First-principles data

When TiMoSi2 (Pmm2) is calculated with MS1, the formation energy is -0.29 eV per atom.
When CdCl2H2MgO2 (P3m1) is calculated with HSE06 hybrid DFT, the formation energy is -1.52 eV per atom.
We ran r2SCAN meta-GGA on smithsonite (CO3Zn) (at 3 gigapascals) and found that its volume is 9.1 Å³ per atom. In experiments on CO3Zn (R-3c) at ambient pressure, the volume is 9.39 Å³/atom (diffraction).
When Ba2HfO6Pd (Fm-3m) is calculated with r2SCAN meta-GGA, the volume is 13.6 Å³ per atom.
When WPtRu (P4/nmm) is calculated with r2SCAN meta-GGA, the formation energy is -0.07 eV per atom.
When CTaTi (Cm) (cell parameters taken from TaVC) is calculated with r2SCAN meta-GGA, the resistivity at 300 K is 99.9 μΩ cm.
We ran PBEsol+DMFT on Rh2Al3 (I4/mmm) and found that its largest lasting moment of a d shell in the paramagnet is 0.084 μB, its largest instantaneous moment of a d shell is 1.119 μB and its mass enhancement of the quasiparticles is 1.089.
We ran DD-RSH-CAM on N4SiSnZn2 (I-4) ((001) biaxial strain, ε = -1%) and found that its computed smallest direct gap is 3.396 eV.
We ran r2SCAN+rVV10 on Mn7S3Te4 (Imm2) (remark: not the ground state) and found that its net magnetic moment is 2.50 μB per atom.
We ran WC on Na2WO2F4 (C2/m) and found that its computed smallest direct gap is 2.547 eV.
We ran DFT (PBEsol) on LaP2Ti (R-3m) and found that its formation energy is -1.30 eV per atom.
When IrNbPb (F-43m) is calculated with MACE-MPA-0 (machine-learned potential), the longitudinal speed of sound in a polycrystal is 4.289 km/s, the transverse speed of sound in a polycrystal is 2.099 km/s and the elastic Debye temperature is 253.0 K.
We ran PET-OMat-S+D3(BJ) (machine-learned potential) on GeN8Sn3Zn4 (P1) (at 5 gigapascals) (remark: without LO-TO splitting) and found that its highest zone-center phonon frequency is 707 cm⁻¹.
We ran DD-r2SCANH on Ge2S5Y2 (P-3m1) and found that its computed smallest direct gap is 1.506 eV.
When SrPtGe3 (I4mm) (at 5 GPa) is calculated with SevenNet-0 (machine-learned potential), the volume is 20.0 Å³ per atom.
When LaHS2 (P21/m) (-3% uniaxial strain along [100]) is calculated with PET-MAD-S 1.6 (machine-learned potential), the volume is 22.1 Å³ per atom.
When N4Nb2WZr (P3m1) is calculated with MACE-MPA-0 (machine-learned potential), the volume is 11.1 Å³ per atom.
When Bi2GeSe4 (R-3m) is calculated with optB86b-vdW, the volume is 27.0 Å³ per atom.
When MoN6Zr5 (P-3m1) is calculated with rMS-RPBEl, the formation energy is -1.34 eV per atom.
When Au2HfPt (P4/mmm) is calculated with SevenNet-0 (machine-learned potential), the volume is 17.6 Å³ per atom.
We ran r2SCAN meta-GGA on Ba2H7Mn (Cm) and found that its transverse speed of sound in a polycrystal is 1.774 km/s and its elastic Debye temperature is 251.3 K.
When Al5N2Sb3 (Imm2) is calculated with DFT (PBEsol), the lowest optical phonon at the zone centre (negative if imaginary) is 60.78 cm⁻¹.
When As4B4InN (R3m) is calculated with PBE0, the volume is 14.1 Å³ per atom.
When wurtzite GaN is calculated with DFT (PBEsol), the long-wavelength refractive index (mean over directions) is 2.430 and the birefringence (extraordinary less ordinary index) is 0.036. Experiment gives it a refractive index of 2.4 (hexagonal).
We ran rev-vdW-DF2 on GeSi4Sn3 (Cmm2) and found that its density of states within about 0.2 eV of the Fermi level is 0.033 states/eV per atom.
When Rb2TeBr4I2 (C2/m) is calculated with DFT (PBEsol), the static dielectric constant is 9.0.
When Ga3MnRu4 (R-3m) (cell parameters taken from MnCo4Ga3) is calculated with r2SCAN meta-GGA (remark: without LO-TO splitting), the highest zone-center phonon frequency is 317 cm⁻¹.
When AuCs2H (R-3m) is calculated with PET-MAD-S 1.6 (machine-learned potential), the shear modulus (Hill average) is 6.72 GPa, the Young's modulus (Hill average) is 16.25 GPa, the elastic constant C11 is 16.84 GPa, the elastic constant C12 is 4.38 GPa, the elastic constant C13 is 6.13 GPa and the elastic constant C33 is 17.16 GPa.
When MgSiZr2 (P4/mmm) is calculated with HSE06 hybrid DFT, the formation energy is -0.29 eV per atom.
When KSe8 (I4/mmm) is calculated with HSE06 hybrid DFT, the density of states within about 0.2 eV of the Fermi level is 0.458 states/eV per atom.
We ran DFT (PBEsol) on CdS3Se2Sn4 (I4mm) (cell parameters taken from Pb4CdS3Se2) and found that its density of states within about 0.2 eV of the Fermi level is 0.042 states/eV per atom.
We ran DFT (PBEsol) on B4MnW (Immm) and found that its density of states within about 0.2 eV of the Fermi level is 0.497 states/eV per atom, its spin polarisation near the Fermi level is 19.59 % and its largest spin moment on one atom is 2.545 μB.